formula & space group & functional & result & experiment \\
\hline
rhombohedral AlCrO3 (aluminum chromium oxide) & R-3, rhombohedral & r2SCAN & volume per atom 9.1 Å3/atom & - \\
tetragonal TaPb2 intermetallic & I4/mmm, tetragonal & r2SCAN & volume per atom 27.4 Å3/atom & - \\
hexagonal LiIr3 intermetallic & P63/mmc, hexagonal & r2SCAN & volume per atom 13.9 Å3/atom & LiIr3 (Imm2): volume 13.57 Å³/atom (diffraction) \\
monoclinic BiMnO3H & Cc, monoclinic & BEEF-vdW & theoretical lowest direct bandgap 1.25 eV & - \\
cubic TiMo intermetallic & Fd-3m, cubic & r2SCAN & maximum local magnetic moment 0.80 Bohr magnetons; magnetisation μ0M 0.37 T; unsigned degree of spin polarisation at EF 27 %; magnetic energy difference ΔE = E_other − EFM (lowest-energy other order) 11.6 meV per magnetic atom & - \\
KScS2 & R-3m & HSE06 & theoretical lowest direct bandgap 3.72 eV; mass density 2.67 g/cm³; decomposition energy ΔEd (compound minus competing phases) -79 meV atom⁻¹ & - \\
orthorhombic Pd3Bi intermetallic & Pmma, orthorhombic & r2SCAN & volume per atom 17.3 Å3/atom & - \\
monoclinic Hg4Se3S & Pm, monoclinic & optB86b-vdW & volume per atom 26.7 Å3/atom & - \\
hexagonal EuNi3Cu2 intermetallic & P6/mmm, hexagonal & r2SCAN & maximum local magnetic moment 6.63 Bohr magnetons; magnetisation μ0M 0.85 T; unsigned degree of spin polarisation at EF 74 %; magnetic energy difference ΔE = E_other − EFM (lowest-energy other order) 28 meV per magnetic atom & - \\
cubic HfFeRu2 intermetallic & Fm-3m, cubic & r2SCAN & volume per atom 15.0 Å3/atom & - \\
cubic MnNiBi intermetallic & F-43m, cubic & r2SCAN & volume per atom 18.5 Å3/atom & - \\
trigonal diiron trioxide & P3121, trigonal & PBE & volume per atom 14.5 Å3/atom & Fe2O3 (R-3c): volume 10.06 Å³/atom (diffraction) \\